Simulation summary

When brannerite-type ZnV2O6 (+1.5% biaxial strain in the (010) plane) is calculated with GGA-PBEsol, the atomic volume is 11.1 Å³/atom. As measured, unstrained ZnV2O6 (C2) has a volume of 11.07 Å³/atom (diffraction).
We ran HSE on ordered Zn0.75Hg0.25Se0.5Te0.5 in Amm2, orthorhombic and found that its energy at which optical absorption first reaches 10 per micrometre is 2.780 eV, its reflectance at 589 nm is 23.25 %, its 589 nm refractive index is 2.844, its extinction coefficient at 589 nm is 0.218, its 193 nm refractive index is 1.997 and its extinction coefficient at 193 nm is 2.216.
We ran GGA-PBEsol on LiHf2Cl6 in P-31m, trigonal (at 2 GPa) and found that its density of states within about 0.2 eV of the Fermi energy is 0.735 states/eV per atom.
When TiW2TaCo8 in P3m1, trigonal is calculated with GGA-PBEsol, the atomic volume is 11.8 Å³/atom.
When Zr4C2PSe in P-6m2 is calculated with GGA-PBEsol, the bulk modulus is 175 GPa.
When Be3CdS4 in P-43m, cubic (on the lattice of Be3ZnS4) is calculated with DD-r2SCANH, the calculated E_gap is 4.49 eV.
When Y2RePt3Si4 in P-4m2 is calculated with SevenNet-0 (machine-learned potential), the C44 is 31.91 GPa, the ν (Hill average) is 0.412, the isotropic aggregate VP is 4.496 km/s, the vt (polycrystal) is 1.740 km/s and the Debye temperature ΘD from the average sound velocity is 226.9 K.
When SrHOCl in P63mc (+2.25% biaxial strain in the (11-20) plane) is calculated with r²SCAN, the effective mass of electrons is 0.42 m₀.
When Cs2SiF6 in Fm-3m, cubic is calculated with GW (G₀W₀@HSE06), the calculated E_gap is 11.63 eV.
When ordered Ga0.5Al0.5Se0.875S0.125 in P3m1, trigonal is calculated with LDA (remark: doubtful: it includes the strain energy of another functional's geometry), the E_f is -0.66 eV per atom.
We ran HSE on OsO3 in P6/mmm and found that its calculated E_gap is 0.00 eV.
We ran PET-OMat-S (machine-learned potential) on Cs3TbF6 in Fm-3m, cubic and found that its atomic volume is 25.7 Å³/atom. Experiment gives it a volume of 23.53 Å³/atom (diffraction).
We ran PET-OMat-S (machine-learned potential) on L12 FePd3 (-2.4% uniaxial strain along [110]) and found that its atomic volume is 14.5 Å³/atom.
We ran GGA-PBEsol on In2B2As3Sb in Fmm2, orthorhombic (at 2 GPa) (remark: doubtful: it relaxed to a cell whose proportions differ from the given one's by over 8%) and found that its atomic volume is 20.6 Å³/atom.
When alpha-cristobalite GeO2 (-1.6% uniaxial strain along [110]) is calculated with r²SCAN, the effective mass of electrons is 0.44 m₀.
When AgCuCdSiTe4 in I-4, tetragonal (-0.8% biaxial strain in the (001) plane) is calculated with HSEsol, the calculated E_gap is 1.10 eV.
We ran rev-vdW-DF2 on CdSiN2 in P-6m2, hexagonal (on the lattice of ZnSiN2) and found that its calculated E_gap is 0.00 eV.
When rhombohedral WS2 (+3% shear strain between [1-100] and [11-20]) is calculated with MN15, the calculated E_gap is 3.10 eV. In experiments on unstrained WS2 (3R, R3m), the optical gap is 2.07 eV.
When ordered ZnGeAs0.5PSb0.5 in P1, triclinic is calculated with HSE (remark: doubtful: it includes the strain energy of another functional's geometry), the E_f is -0.18 eV per atom.
When YFe2C2 in I4/mmm (on the lattice of LaFe2C2) is calculated with HSE, the density of states within about 0.2 eV of the Fermi energy is 0.277 states/eV per atom.
We ran r²SCAN on Hf2Ir2Zn in P4/mbm, tetragonal and found that its atomic volume is 17.9 Å³/atom.
When InSbSSe2 in P3m1, trigonal is calculated with r2SCAN+rVV10, the reciprocal of the direction-averaged inverse hole effective mass is 0.521 m₀.
We ran GGA-PBEsol on MgY2S3 in P-3m1, trigonal and found that its density of states within about 0.2 eV of the Fermi energy is 0.273 states/eV per atom, its G_VRH is 48.46 GPa, its E_Hill is 123.2 GPa, its C11 is 147.2 GPa, its C12 is 50.86 GPa and its C13 is 68.67 GPa.
We ran GGA-PBEsol on Mg2RuFeO6 in R3 (R3 order with 100% unlike pairs) (remark: doubtful) and found that its magnetic moment per atom is 0.20 μ_B/atom.